First-principles data

compound & space group & experiment & functional & zero-frequency birefringence at the independent-particle level & index of refraction n(λ → ∞) at the independent-particle level \\
\hline
tetragonal ordered ZnSn$_{0.5}$Ge$_{0.5}$As$_2$ & #82 & - & r2SCAN with independent particles and r2SCAN's gap, at long wavelengths & 0.007 & 3.76 \\
orthorhombic HgTe$_2$O$_5$ & #60 & - & r2SCAN with independent particles and HSE06's gap, at long wavelengths & 0.026 & 2.07 \\
hexagonal ordered In$_{0.5}$Ga$_{0.5}$Se$_{0.5}$S$_{0.5}$ & #187 & - & r2SCAN+rVV10 with independent particles and HSE06's gap, at long wavelengths & 0.053 & 2.63 \\
α-P4S4 & C2/c & - & r2SCAN+rVV10 with independent particles and HSE06's gap, at long wavelengths & 0.044 & 2.47 \\
rhombohedral MgTeCl$_6$ & #148 & - & r2SCAN+rVV10 with independent particles and G0W0's gap, at long wavelengths & 0.045 & 1.86 \\
tetragonal BaLi$_2$S$_2$ & #139 & - & r2SCAN+rVV10 with independent particles and HSE06's gap, at long wavelengths & 0.007 & 2.15 \\
rhombohedral sodium bisulfide & #160 & - & r2SCAN with independent particles and r2SCAN's gap, at long wavelengths & 0.014 & 1.84 \\
Hg3SnF6 & R-3 & - & r2SCAN+rVV10 with independent particles and HSE06's gap, at long wavelengths & 0.688 & 2.08 \\
Si6ICl2 & C2/m & - & r2SCAN+rVV10 with independent particles and HSE06's gap, at long wavelengths & 0.057 & 2.64 \\
triclinic iodine trichloride & #2 & - & r2SCAN+rVV10 with independent particles and HSE06's gap, at long wavelengths & 0.841 & 2.22 \\
BaHgO2 & R-3m & - & r2SCAN+rVV10 with independent particles and HSE06's gap, at long wavelengths & 0.287 & 1.90 \\
trigonal cesium antimony bromide & #164 & - & r2SCAN+rVV10 with independent particles and HSE06's gap, at long wavelengths & 0.008 & 2.18 \\
orthorhombic bismuth selenobromide & #62 & - & r2SCAN+rVV10 with independent particles and r2SCAN+rVV10's gap, at long wavelengths & 0.256 & 3.03 \\
Nb9O21(PO4) & I-4 & - & r2SCAN with independent particles and HSE06's gap, at long wavelengths & 0.020 & 2.15 \\
orthorhombic HgBaTeS & #36 & - & r2SCAN with independent particles and vdW-DF-cx's gap, at long wavelengths & 0.393 & 3.08 \\
monoclinic CaGe$_2$O$_5$ & - & - & r2SCAN+rVV10 with independent particles and HSE06's gap, at long wavelengths & 0.040 & 1.83 \\
wolframite-type magnesium molybdate & - & MgMoO4 (C2/m): refractive index = 1.83 (powder, at 589 nm, middle principal value, grain immersion in white light) & r2SCAN with independent particles and HSE06's gap, at long wavelengths & 0.158 & 2.23 \\
monoclinic Sn$_2$MgBr$_4$Cl$_2$ & #12 & - & r2SCAN+rVV10 with independent particles and G0W0's gap, at long wavelengths & 0.117 & 2.02 \\
monoclinic Ga$_2$InSe$_3$ & #12 & - & r2SCAN+rVV10 with independent particles and HSE06's gap, at long wavelengths & 0.060 & 2.69 \\
rhombohedral RbBr$_2$Cl & #160 & - & r2SCAN with independent particles and HSE06's gap, at long wavelengths & 0.888 & 1.95 \\
TeBr2Cl2 & C2/c & - & r2SCAN+rVV10 with independent particles and HSE06's gap, at long wavelengths & 0.117 & 2.20 \\
trigonal SnTiO$_3$ & #162 & - & r2SCAN with independent particles and HSE06's gap, at long wavelengths & 0.110 & 1.92 \\
trigonal ordered SiI$_{0.5}$Cl$_{0.5}$ & #156 & - & r2SCAN+rVV10 with independent particles and HSE06's gap, at long wavelengths & 0.001 & 2.39 \\
rhombohedral Cs$_3$P$_{11}$ & #155 & - & r2SCAN with independent particles and HSE06's gap, at long wavelengths & 0.146 & 2.28 \\
CaB2O4 & Pbcn & - & r2SCAN+rVV10 with independent particles and HSE06's gap, at long wavelengths & 0.103 & 1.64 \\
hexagonal Mo$_3$Zn$_2$O$_8$ & #186 & - & r2SCAN with independent particles and HSE06's gap, at long wavelengths & 0.495 & 2.59 \\
orthorhombic germanium diselenide & #33 & GeSe2 (phase not stated): refractive index = 3.32 (at 589 nm, greatest principal value) & r2SCAN+D4 with independent particles and r2SCAN+D4's gap, at long wavelengths & 0.032 & 2.81 \\
Zn2SbBF4 & P212121 & - & r2SCAN+rVV10 with independent particles and HSE06's gap, at long wavelengths & 0.181 & 2.04 \\
NbSe2Br2 & C2/m & - & r2SCAN+rVV10 with independent particles and HSE06's gap, at long wavelengths & 0.246 & 2.63 \\
orthorhombic antimony telluroiodide & #62 & - & r2SCAN+rVV10 with independent particles and HSE06's gap, at long wavelengths & 0.442 & 3.47 \\
Ca2SiSe4 & Pnma & - & r2SCAN+rVV10 with independent particles and HSE06's gap, at long wavelengths & 0.050 & 2.20 \\
orthorhombic BaCs$_2$O$_2$ & #60 & - & r2SCAN+rVV10 with independent particles and HSE06's gap, at long wavelengths & 0.017 & 1.91 \\